Task: estimate the GFN1-xTB (tight binding) result for diamond-cubic Ge.
Answer: volume 24.4 Å³/atom
Measurements on it find a volume of 22.64 Å³/atom (298 K, diffraction).

Task: estimate the PBEsol result for the (100) surface of PtNi3 (C2/m) (4.2 Å film).
Answer: work function 5.29 eV

Q: What does PBE give for the (11-20) surface of Al2PAs (R3m) (9.9 Å film)?
A: The mean distance to the nearest neighbour is 2.386 Å, the distance between the film's outermost nuclei is 8.560 Å and the shortest distance between two atoms is 2.333 Å.

Q: What does SCAN give for ordered GaSb$_{0.25}$As$_{0.5}$P$_{0.25}$ (P-42m) (remark: doubtful: it includes the strain energy of another functional's geometry)?
A: The formation energy is -0.29 eV/atom.